compound  symmetry  functional  remark  volume [Å³ per atom]  experiment
monoclinic Ag7Cu2  C2/m  r2SCAN  -  16  -
orthorhombic HfTi2SiO8  Cmmm  PBEsol  -  10  -
NaCl-type tin selenide  -  PBEsol  -  26  volume 27.27 Å³/atom (diffraction)
PtPd2Ni4  R3m  PBEsol  -  13  -
bct tin  I4/mmm  r2SCAN  -  27  volume 29.51 Å³/atom (diffraction)
rhombohedral MgCu2Se2  R-3m  r2SCAN+D3(BJ)-ATM  -  18  -
orthorhombic Hf3AlN  Cmcm  r2SCAN  -  17  -
HfScZr6Sb4P4  Cm  PBEsol  -  21  -
FeCo2Si2  Pmma  MACE-MPA-0 (machine-learned potential)  -  12  -
monoclinic Ba2Cu2O3  C2/m  r2SCAN  -  21  -
chalcopyrite silver aluminum sulfide  -  SevenNet-l3i5+D3(BJ) (machine-learned potential)  -  21  volume 20.80 Å³/atom (diffraction)
cubic Co4Al3Ga5  P-43m  PET-OMat-S (machine-learned potential)  -  15  -
scheelite-type yttrium orthovanadate  -  HSE06  -  12  YVO4 (I41/amd): volume 13.28 Å³/atom (diffraction)
triclinic AgAuHg2S2  P-1  LDA  doubtful: it relaxed to a cell whose proportions differ from the given one's by over 8%  21  -
monoclinic KLiMgO2  C2/m  PBEsol  -  13  -
monoclinic Pd5Ge  C2/m  r2SCAN  -  15  -
cubic ZrAuGa  F-43m  MACE-MPA-0 (machine-learned potential)  -  21  -
orthorhombic FeCo4Pt5  Pmmm  PBEsol  -  13  -
tetragonal La2Cu3ZnSn4  P-4m2  WC  -  21  -
monoclinic MnFeAu4Pd3  Cm  HSE06  -  16  -
orthorhombic ZrSSe  Pnma  MACE-MPA-0 (machine-learned potential)  -  19  -
monoclinic LaAlTaNbO8  P2  PBEsol  -  12  -
Ta5Mo  Cmmm  PBEsol  -  17  -
trigonal RaCd2As2  P-3m1  PET-MAD-S 1.6 (machine-learned potential)  -  29  -
LuS2  C2/m  PBEsol  -  21  -
pyrochlore indium disilicate  -  rSCAN  -  10  In2Si2O7 (C2/m): volume 11.89 Å³/atom (300 K, diffraction)
Zr2Si  I4/mcm  PET-OMat-S (machine-learned potential)  -  19  volume 19.29 Å³/atom (diffraction)
triclinic Au3Sn3BiSb2  P1  PBEsol  -  25  -
ramsdellite titanium dioxide  -  LDA  -  11  volume 11.43 Å³/atom (diffraction)
tetragonal AgCd2GaSe4  I-42m  HSE06  -  27  -
rhombohedral Au3TaSe3S  R3m  PBEsol  -  27  -
orthorhombic NbRu6Al5  Immm  PBEsol  -  14  -